sinoite (Si2N2O), 4 GPa; PBEsol; mean atomic volume: 11.6 Å³/atom [expt.: Si2N2O (Cmc21) at ambient pressure: volume 11.81 Å³/atom (diffraction)]
rock-salt CaTe in Fm-3m, no. 225, (111) in-plane biaxial strain of -2%; vdW-DF; mean atomic volume: 33.3 Å³/atom [expt.: unstrained CaTe (Fm-3m): volume 31.93 Å³/atom (diffraction)]
HP3-SiS2, (001) in-plane biaxial strain of -4.5%; PBEsol; mean atomic volume: 20.8 Å³/atom [expt.: unstrained SiS2 (I-42d): volume 21.34 Å³/atom (diffraction)]
tetragonal PtCd in P4/mmm, no. 123; LDA; mean atomic volume: 16.1 Å³/atom